DFT results

Crystal & Space group & Case & lab value & Method & Volume [Å³ per atom] \\
\hline
SiGe & I-4m2 & +3% uniaxial strain along [110] & - & Tersoff (force field) & 21.5 \\
orthorhombic Ga2Al2PN3 & Pmm2 & - & - & PBE & 13.2 \\
trigonal Hg2SSe & P3m1 & (0001) plane strained biaxially by -2.25% & - & r²SCAN+rVV10 & 26.9 \\
β-stannous selenide & Cmcm & - & SnSe (Fm-3m): volume 27.27 Å³/atom (diffraction) & rev-vdW-DF2 & 26.8 \\
monoclinic Ti2WNiSi4 & Pm & (100) plane strained biaxially by -3% & - & MACE-MPA-0 (machine-learned potential) & 13.4 \\
monoclinic FePtPdNi & P2/m & ε_[100] = +1.5%, uniaxial & - & PBEsol & 13.2 \\
Ba2HfZrO6 & Fm-3m & at 6 GPa & - & PET-OMAD-S (machine-learned potential) & 14.0 \\
cubic barium lithium hydride & Pm-3m & - & - & PET-MAD-S 1.6 (machine-learned potential) & 12.7 \\